{"formula": "Zr2CoNi", "sg": "Amm2", "case": "(001) surface", "xc": "RPBE", "DFT (RPBE) adsorption energy for H* [eV]": -0.803}
{"formula": "LiSrBi", "sg": "Pnma, orthorhombic", "xc": "HSE", "calculated band gap Eg [eV]": 1.08}
{"formula": "Sc₄C₃", "sg": "I4̄3d, cubic", "xc": "r²SCAN", "ρ [g/cm^3]": 3.84, "energy relative to competing phases [meV atom⁻¹]": -46, "atomization energy per atom [eV atom⁻¹]": 6.21}
{"formula": "CsSbS₂", "sg": "P2₁/c, monoclinic", "xc": "r²SCAN", "bulk modulus [GPa]": 16}
{"formula": "PbLaO₂Cl", "sg": "I4mm, tetragonal", "xc": "r2SCAN+rVV10", "net spin moment [μB per atom]": 0.00}
{"formula": "RbInO", "sg": "C2/m, monoclinic", "xc": "r2SCAN+rVV10", "bulk modulus [GPa]": 28}
{"formula": "Mn₄Ta₂O₉", "sg": "P3̄c1, trigonal", "xc": "HSE", "calculated band gap Eg [eV]": 4.05, "experiment": "band gap = 3.5 eV (powder, UV-vis diffuse reflectance)"}
{"formula": "Cu₈BeAl₇O₁₆", "sg": "R3̄m, rhombohedral", "xc": "B3LYP", "volume per atom [Å³/atom]": 10.0}
{"formula": "CsFeCl₄", "sg": "Pnma, orthorhombic", "xc": "r2SCAN+U+rVV10", "bulk modulus [GPa]": 13}
{"formula": "Mn₃GaAl₂", "sg": "Cmmm, orthorhombic", "xc": "r²SCAN", "root mean square Fermi velocity [10⁵ m/s]": 4.60, "Drude plasma frequency for E ∥ a [eV]": 3.02, "plasma energy along the b direction [eV]": 2.86, "Drude plasma frequency for E ∥ c [eV]": 5.06}
{"formula": "Rb₂RuONI₅", "sg": "Pnma, orthorhombic", "xc": "r2SCAN+rVV10", "net spin moment [μB per atom]": 0.00}
{"formula": "Ba₃Sc₄O₉", "sg": "R3̄m, rhombohedral", "xc": "r²SCAN", "r2SCAN electronic dielectric constant": 4.33}
{"formula": "RaB₂O₄", "sg": "Pbcn, orthorhombic", "xc": "r²SCAN", "ρ [g/cm^3]": 4.89, "energy relative to competing phases [meV atom⁻¹]": 24, "atomization energy per atom [eV atom⁻¹]": 6.40}
{"formula": "ZnMnCr₄S₈", "sg": "F4̄3m, cubic", "xc": "r²SCAN", "E_form [eV atom⁻¹]": -1.09}
{"formula": "Ca₃LaP₃", "sg": "R3c, rhombohedral", "xc": "r²SCAN", "E_form [eV atom⁻¹]": -1.47}
{"formula": "LiTi₂V₃O₈", "sg": "R3̄m, rhombohedral", "xc": "r2SCAN+U", "bulk modulus [GPa]": 169}
{"formula": "BaTa2O6", "sg": "Pbam", "xc": "r2SCAN (on a learned potential's structures, which DFT didn't relax again where its forces were small, with any size correction from that potential's own relaxations)", "remark": "here with no correction for the supercell's size", "V_O hopping barrier E_mig for the easiest percolating pathway [eV]": 0.77}
{"formula": "2H-AlN", "xc": "an optimally tuned hybrid", "calculated band gap Eg [eV]": 6.48, "experiment": "band gap = 6.2 eV (adamantine, 300 K)"}
{"formula": "Nb6Pd7Al16", "sg": "Fm-3m", "xc": "r2SCAN+rVV10", "E_form [eV atom⁻¹]": -0.58}
{"formula": "Mg(AsF₆)₂", "sg": "P4̄m2, tetragonal", "xc": "HSE06+D3", "volume per atom [Å³/atom]": 13.8}
{"formula": "ThCo₂Ni₃(221) slab", "sg": "Cmmm, orthorhombic", "xc": "r²SCAN", "electron work function [eV]": 3.86}
{"formula": "alpha-TiPt", "xc": "r²SCAN", "calculated band gap Eg [eV]": 0.00}
{"formula": "Ca₂AlO₃Br", "sg": "P4/nmm, tetragonal", "xc": "an estimate of Ce³⁺'s light (PBEsol ΔSCF and a learned potential's force constants)", "estimated Stokes shift for trivalent cerium [eV]": 0.20, "estimated bandwidth of each component of the Ce³⁺ emission doublet at 300 K [meV]": 173}
{"formula": "HgC₂NH₈Br₃", "sg": "P2₁/m, monoclinic", "xc": "r2SCAN+rVV10", "net spin moment [μB per atom]": 0.00}